platinum(110) slab, 6.9 Å film / r²SCAN / surface energy γ: 2.05 J/m² [observed: Pt (Fm-3m): mean surface energy 2.28 J/m² (at the melting point)]
alpha-PbO2-type tin(IV) oxide(001) slab (Pbcn), 5.2 Å film / r²SCAN / valence band maximum below the vacuum level: 7.60 eV [observed: SnO2 (P42/mnm): ionisation energy 7.9 eV]
rock-salt SnSe (Fm-3m), (001) surface, 12.0 Å film / RPBE / electron affinity: 3.42 eV [observed: SnSe (orthorhombic (GeS-type, Pnma)): electron affinity 4.03 eV ((100) face, photoemission plus optical absorption)]
rock-salt zinc monoxide(001) slab, 19.2 Å film / GGA-PBEsol / valence band maximum below the vacuum level: 5.17 eV [observed: ZnO (P63mc): ionisation energy 7.92 eV]
CuAu3 (P4/mmm), substitutional Pd impurity at the Au site (site 1 of 2), under +1.5% of biaxial strain in the (001) plane, 1 in 24 / GGA-PBE / density of states within about 0.4 eV of the Fermi energy: 0.287 states/eV per atom
monoclinic KO3Cl(010) slab (P2_1/m), 5.6 Å film / revTPSS / valence band maximum below the vacuum level: 6.91 eV
ordered NbAs1.5P0.5 (C2/m) / MACE-MPA-0 (machine-learned potential) (remark: without LO-TO splitting) / highest optical phonon frequency at Γ: 307 1/cm
smithsonite (zinc(II) carbonate), neutral C self-interstitial, 40-atom cell / GGA-PBEsol / maximum displacement of a host atom from its unrelaxed position: 0.730 Å